| compound | symmetry | system | functional | remark | result | experimental value |
|---|---|---|---|---|---|---|
| PdPtGaAl | P4mm | - | PBE | - | density of states within about 0.2 eV of the Fermi energy 0.383 states/eV per atom; mean Fermi velocity ⟨v_F⟩ 8.180 10⁵ m/s | - |
| ordered HgS0.75Se0.25 | No. 156 | - | Stillinger-Weber (force field) | - | bulk modulus B_0 64 GPa | - |
| TaWTe4 | - | atomically thin sheet, strained +1.5% along both in-plane axes | WC | - | density of states within about 0.2 eV of the Fermi energy 0.660 states/eV per atom | - |
| Au2CuIn3 | No. 164 | - | SevenNet-l3i5 (machine-learned potential) | - | bulk modulus B_0 67 GPa | - |
| ordered Ge0.875Si0.125 | No. 25 | +3% biaxial strain in (100), no Poisson relaxation | Tersoff (force field) | - | wavenumber of the lowest-lying optical phonon at the Brillouin zone centre (negative if imaginary) 108.7 1/cm | - |
| NiZn | No. 166 | lattice fixed to that of CuZn | LDA | - | mean nearest-neighbor separation 2.547 Å; mean Ni-site bond distance (CN = 12) 2.566 Å | - |
| GaSe | - | atomically thin sheet | PW91 | - | E_vac − E_CBM 4.08 eV | - |
| ordered CsPbCl0.5Br2.5 | No. 42 | -0.8% biaxial strain parallel to (010) | PBEsol | - | directional harmonic mean hole mass ⟨1/m_h*⟩⁻¹ 0.224 m_0; elastic strain energy 0.619 meV per atom; mean biaxial stress (tension positive) -0.315 GPa | - |
| PbCaTiSnO6 | No. 82 | - | revPBE | doubtful | directional harmonic mean hole mass ⟨1/m_h*⟩⁻¹ 1.609 m_0 | - |
| YSc2N3 | No. 139 | +2.4% biaxial strain parallel to (001) | LAK | - | elastic strain energy 16.51 meV per atom; mean biaxial stress (tension positive) 8.315 GPa | - |
| γ-TiH | No. 131 | at 5 GPa | PBE | - | mean atomic volume 9.6 Å3/atom | - |
| Co2AgCu2 | No. 166 | - | PET-OMat-S (machine-learned potential) | - | wavenumber of the lowest-lying optical phonon at the Brillouin zone centre (negative if imaginary) 50.62 1/cm | - |
| fluorite PrO2 | No. 225 | at 4 GPa | LDA | - | density of states within about 0.2 eV of the Fermi energy 2.691 states/eV per atom; mean Fermi velocity ⟨v_F⟩ 0.417 10⁵ m/s; spin polarization near the Fermi level 100 %; maximum site-projected spin moment 1.121 Bohr magnetons | PrO2 (Fm-3m) at ambient pressure: ordered moment = 0.6 μB (for Pr, low temperature, approximate value) |
| Ge5S2SeTe2 | I4mm | - | MACE-MPA-0 (machine-learned potential) | - | mean atomic volume 24.2 Å3/atom | - |
| CoCuAl | F-43m | - | PBE | - | cell parameter a 5.547 Å; density ρ 5.817 g/cm³; mean nearest-neighbor separation 2.402 Å; shortest Cu–neighbor distance in the first coordination shell 2.402 Å; maximum distance from Cu to its first-shell neighbors 2.402 Å | - |
| CuO | No. 131 | +3% biaxial strain parallel to (001) | PBE | - | mean atomic volume 11.8 Å3/atom | unstrained CuO (C2/c): volume = 10.13 Å³/atom (diffraction) |
| InGaO3 II | - | - | PBEsol | - | cell parameter a 3.329 Å; c lattice constant 12.06 Å; density ρ 6.672 g/cm³; mean nearest-neighbor separation 1.992 Å; shortest O–neighbor distance in the first coordination shell 1.922 Å; maximum distance from O to its first-shell neighbors 2.192 Å | a = 3.31, c = 12.039 Å (diffraction) |
| CuAsTe2 | R-3m | - | SevenNet-0 (machine-learned potential) | - | bulk modulus B_0 66 GPa | - |
| Sc2O3 | R-3 | - | rigid-ion Morse (force field) | - | Voigt–Reuss–Hill shear modulus 88.84 GPa; Hill-averaged Young's modulus 225.9 GPa; elastic stiffness constant C11 343.4 GPa; elastic stiffness constant C12 133.2 GPa; elastic stiffness constant C13 89.98 GPa; elastic stiffness constant C33 218.5 GPa | Sc2O3 (Ia-3): shear modulus = 90.52 GPa (sonic resonance), Young's modulus = 221 GPa |
| B2PN | - | atomically thin sheet, strained +1.5% along both in-plane axes | PBEsol | - | VBM depth below vacuum 5.05 eV | - |
| ZrRuN2 | P-6m2 | - | TPSS | - | calculated E_g 0.00 eV | - |
| Zr10Al3Sn3 | No. 189 | - | PBEsol | - | density of states within about 0.4 eV of the Fermi energy 0.723 states/eV per atom | - |
| ordered Ga0.5Al0.5As0.5Sb0.5 | No. 156 | under uniaxial strain of +0.8% in the [0001] direction | PBE | - | elastic strain energy 0.540 meV per atom; uniaxial stress (+ tensile, − compressive) 0.880 GPa | - |
| SiSn | Fmmm | -2.4% biaxial strain in the (010) plane | GFN1-xTB (tight binding) | doubtful: it relaxed to a cell whose proportions differ from the given one's by over 8%; without LO-TO splitting | highest phonon wavenumber at q = 0 (without LO–TO splitting) 517 1/cm | - |
| KNbO3 | Amm2 | -0.75% biaxial strain in the (100) plane | PBEsol | - | calculated minimum direct band gap 2.612 eV | - |
| YSc2In2N5 | Immm | -0.8% biaxial strain in the (001) plane | MACE-MPA-0+D3(BJ) (machine-learned potential) | - | mean atomic volume 12.3 Å3/atom | - |
| CdSnSeTe | No. 160 | - | MACE-MPA-0 (machine-learned potential) | - | wavenumber of the lowest-lying optical phonon at the Brillouin zone centre (negative if imaginary) 56.27 1/cm | - |
| Mg2CdSn5Se8 | Pm | +1.6% biaxial strain in the (001) plane | rev-vdW-DF2 | - | cell parameter a 10.14 Å; b-axis lattice constant 4.202 Å; c lattice constant 11.23 Å; density ρ 5.079 g/cm³; mean nearest-neighbor separation 2.698 Å; shortest Cd–neighbor distance in the first coordination shell 2.602 Å | - |
| CoTeO3F | P21/c | - | PBE+U | - | E_form -1.61 eV per atom | - |
| HfTiB4 | P6/mmm | +3.6% uniaxial strain along [0001] | r2SCAN | - | density of states within about 0.2 eV of the Fermi energy 0.112 states/eV per atom; elastic strain energy 14.63 meV per atom; uniaxial stress (+ tensile, − compressive) 14.24 GPa | - |
| ordered ZnS0.4Se0.2Te0.4 | No. 21 | - | LDA | doubtful: it includes the strain energy of another functional's geometry | ΔE relative to the Imm2 configuration -0.091 meV per atom | - |
| ordered Hf0.5Zr0.5O2 | No. 59 | - | PBE | - | calculated E_g 4.22 eV | - |